formula  symmetry  case  measured  functional  remark  magnetic moment [Bohr magnetons per atom]
WCo2  C2/m  on the lattice of TaCo2  -  r2SCAN  doubtful: it relaxed to a cell whose proportions differ from the given one's by over 8%  0.78
tetragonal FeNi3  I4/mmm, no. 139  on the lattice of Ni3Al  unstrained FeNi3 (Cu3Au type, Pm-3m): saturation moment per atom = 1.2 μB (0 K, ordered state)  PBEsol  -  1.15
L10 NiFe  P4/mmm  -  Fe0.5Ni0.5 (alloy, Fm-3m): saturation moment per atom = 1.65 μB (magnetisation)  HSE06  -  1.80
ZrFeOs2B2  Cmmm  spins 120° spiral  -  PBEsol  -  0.00